DFT results

hexagonal Co5NiRh4 (P-6m2, hexagonal), uniaxial strain ε = +1% along [11-20]
functional: PBEsol
cell volume per atom: 11.9 A^3/atom

BaAu2AlSn (P4/nmm)
functional: TM
cell volume per atom: 23.7 A^3/atom

Ta3W2Mo4 (P-3m1)
functional: MACE-MPA-0 (machine-learned potential)
cell volume per atom: 16.5 A^3/atom

L12 AgCu3 (Pm-3m)
functional: r2SCAN
cell volume per atom: 12.9 A^3/atom

tetragonal C2In4SSe (I-4, tetragonal)
functional: optB88-vdW
cell volume per atom: 21.9 A^3/atom

AgCu4CoSn2 (Pmm2), -1% biaxial strain in the (010) plane
functional: optPBE-vdW
cell volume per atom: 15.3 A^3/atom

Sn5S2SeTe2 (C2/m)
functional: PBEsol
cell volume per atom: 26.8 A^3/atom

monoclinic Au2HfSSe2 (C2/m, monoclinic)
functional: WC
cell volume per atom: 22.4 A^3/atom

orthorhombic HfS3Sr (Cmcm, orthorhombic)
functional: MACE-MPA-0 (machine-learned potential)
cell volume per atom: 23.7 A^3/atom

monoclinic Pb5S5SeSn (Pm, monoclinic), uniaxial strain ε = +2% along [100]
functional: PET-MAD-S 1.6 (machine-learned potential)
cell volume per atom: 27.4 A^3/atom

rhombohedral Cr3MnSe8 (R-3m, rhombohedral), biaxially strained by -3% in the (0001) plane
functional: r2SCAN+rVV10
cell volume per atom: 20.4 A^3/atom

rhombohedral Al2C3W5 (R-3m, rhombohedral)
functional: r2SCAN
cell volume per atom: 12.8 A^3/atom

orthorhombic Co2NiPdRu4 (Amm2, orthorhombic)
functional: HSE06
remark: doubtful
cell volume per atom: 13.3 A^3/atom

monoclinic GeO4Sn2Zn (Pm, monoclinic)
functional: rVV10
cell volume per atom: 18.2 A^3/atom

trigonal InO3Si (P-31m, trigonal)
functional: SevenNet-l3i5 (machine-learned potential)
cell volume per atom: 14.1 A^3/atom

rhombohedral Te (R-3, rhombohedral), 2 GPa
functional: PET-OMAD-S (machine-learned potential)
cell volume per atom: 30.6 A^3/atom
observed: Te (P3121) at ambient pressure: volume = 34.00 Å³/atom (diffraction)

rhombohedral InOSc2 (R-3m, rhombohedral), 1.5 GPa
functional: PBEsol
cell volume per atom: 16.2 A^3/atom

tetragonal Nb2Si2Ta (P4/mbm, tetragonal), biaxially strained by +0.8% in the (110) plane
functional: PBEsol
cell volume per atom: 15.7 A^3/atom

TaTiW2 (Fm-3m)
functional: EAM (force field)
cell volume per atom: 16.7 A^3/atom

orthorhombic SbSc2Sn (Cmcm, orthorhombic)
functional: r2SCAN+SOC
cell volume per atom: 24.6 A^3/atom

trigonal AsO2Ti3 (P-3m1, trigonal)
functional: r2SCAN+rVV10
cell volume per atom: 11.9 A^3/atom

monoclinic Mo5Ni2Ru3 (Cm, monoclinic), 2.5 GPa
functional: PBEsol
cell volume per atom: 13.7 A^3/atom

trigonal Al2GaP3 (P3m1, trigonal)
functional: GFN1-xTB (tight binding)
cell volume per atom: 21.8 A^3/atom

tetragonal Ge2IrTa2 (P4/mbm, tetragonal)
functional: PBEsol
cell volume per atom: 15.8 A^3/atom